First-principles data

Measurements on undoped GeBi2Te4 (R-3m) find a band gap of 0.2 eV.
Task: estimate the evGW@r²SCAN result for molybdenum substituting for bismuth in GeBi$_2$Te$_4$ [R-3m] (on 1 of 8 sublattice sites).
Answer: theoretical largest eigenvalue gap in the neighborhood of the Fermi level 0.611 eV and theoretical energy of the lowest unoccupied state relative to the highest occupied state 0.611 eV

Q: What does DFT (PBEsol) give for neutral interstitial fluorine in Cs$_2$CoS$_2$F [P-3m1] (cell size N$_{atoms}$ = 24)?
A: The total spin moment per cell is 1 μ_B and the largest atomic spin magnetic moment is 0.120 μ_B.

Task: estimate the r²SCAN-L result for a neutral magnesium antisite on the zinc site (site 1 of 2) in MgCdZnO$_3$ [P2/m] (supercell size: 24 atoms, reference: pure elements) (remark: doubtful: it includes the strain energy of another functional's geometry).
Answer: formation energy E$_f$ -2.7 eV

Q: What does DFT (r2SCAN) give for TiSi$_2$C$_3$ [P3m1]?
A: The a-axis length is 3.146 angstrom and the unit-cell parameter c is 7.865 angstrom.

Q: What does r²SCAN+SOC give for Y2Cu2Ga [C2/m] (remark: doubtful: the average over energy may be far from the value at the Fermi level itself, and can even change the other way)?
A: The electronic density of states near the Fermi level (within about 0.4 eV) is 0.706 states/eV per atom.

Task: estimate the r²SCAN+SOC result for chlorine substituting for oxygen in AgCd$_2$GaO$_4$ [I-42m] (on 1 of 16 sublattice sites).
Answer: electronic density of states near the Fermi level (within about 0.4 eV) 0.050 states/eV per atom

Q: What does TM give for tin substituting for aluminum in Ga$_2$AlAsSe$_3$ [Cm] (on 1 of 6 sublattice sites) (remark: doubtful: it includes the strain energy of another functional's geometry)?
A: The substitution energy E$_{sub}$ is 1.8 eV.

Q: What does vdW-DF2 give for the Zn$_4$O$_3$S(100) surface [I-42m] (d$_{slab}$ = 9.6 Å)?
A: The ionisation energy is 5.2 eV.

Q: What does DFT (PBEsol) give for the Ag$_3$PSe$_4$(100) surface [Pmn2$_1$] (d$_{slab}$ = 7.8 Å)?
A: The electron affinity is 4.1 eV.

Q: What does hybrid DFT (HSE06) give for the Ca$_2$MgCu$_4$(101) surface [I4/mcm] (d$_{slab}$ = 12.0 Å)?
A: The theoretical electronic band gap is 0.0 eV.

Task: estimate the DFT (r2SCAN) result for Ti$_3$Bi [Pm-3n].
Answer: electronic density of states near the Fermi level (within about 0.4 eV) 1.424 states/eV per atom

Task: estimate the WC result for Sr$_2$Zn$_3$Al$_4$Si [P-4m2].
Answer: electronic density of states near the Fermi level (within about 0.4 eV) 0.320 states/eV per atom